First-principles data

At the GGA-PBEsol level, Rh<sub>2</sub>Al<sub>2</sub>Sn [#164] (remark: without LO-TO splitting) shows a highest optical phonon frequency at Γ of 337 cm-1. According to rVV10, ordered Sb<sub>2</sub>Se<sub>1.5</sub>Te<sub>1.5</sub> [#8] has an atomic volume of 31 Å³ per atom. At the HSE06 level, Ca<sub>2</sub>CuIn [#123] shows a calculated VBM–CBM gap of 0.0 eV. At the HSE06 level, Ti2CoAl2 [I4mm] shows a calculated VBM–CBM gap of 0.0 eV. At the r²SCAN level, α-Ti [#194] (+5.4% shear strain between [0001] and [11-20]) shows an average distance from each atom to its closest neighbor of 2.808 angstrom, a shortest center-to-vertex distance in the Ti coordination polyhedron of 2.808 angstrom and a maximum distance from Ti to its first-shell neighbors of 2.937 angstrom. At the B3PW91 level, YSc<sub>2</sub>In<sub>2</sub>N<sub>5</sub> [#8] shows a calculated VBM–CBM gap of 2.7 eV. According to LC-ωPBE, Y<sub>2</sub>C<sub>3</sub>N<sub>6</sub> [#12] has an atomic volume of 13 Å³ per atom. At the HSE06 level, ordered Mo<sub>0.75</sub>W<sub>0.25</sub>O<sub>3</sub> [#8] shows a maximum phonon frequency at Γ (simulation cell) of 1060 cm-1. At the GGA-PBEsol level, ZrCu<sub>2</sub>Ni<sub>2</sub>Ga [#44] shows an atomic volume of 13 Å³ per atom. At the r²SCAN level, Ta<sub>2</sub>Si [#140] (+1.2% biaxial strain in the (110) plane) shows a strain perpendicular to the (110) plane of -0.849 %. According to GGA-PBEsol, In<sub>2</sub>AlP<sub>2</sub>As [#156] has a calculated smallest direct gap of 0.943 eV. According to GGA-PBEsol, beta-Li3N [P63/mmc] has an atomic volume of 8 Å³ per atom. Experimentally, Li3N (P6/mmm) has a volume of 11.36 Å³/atom (diffraction). According to r²SCAN, zincblende GaSb [#216] (+2.4% biaxial strain in the (111) plane) has an atomic volume of 30 Å³ per atom. At the r²SCAN level, NbTa2W3 [P-3m1] shows a density of electronic states g(E) within roughly 0.2 eV on either side of the Fermi level of 0.755 states/eV per atom, an intraband plasma frequency ω<sub>p</sub> (isotropic average) of 7.458 eV, an ω<sub>p</sub> (basal plane) of 7.508 eV, a Drude plasma frequency for light polarized along c of 7.359 eV, a bulk resistivity × MFP, directional mean of 6.696 10⁻¹⁶ Ω m² and a product of resistivity and electron mean free path in the ab plane of 6.539 10⁻¹⁶ Ω m². According to HSE06, TiMo<sub>2</sub>Nb<sub>3</sub>C<sub>3</sub> [#146] has a ΔE<sub>f</sub> of -0.5 eV per atom. According to LAK, ordered Hf<sub>0.5</sub>Ti<sub>0.5</sub>N [#164] has a density of electronic states g(E) within roughly 0.2 eV on either side of the Fermi level of 0.324 states/eV per atom.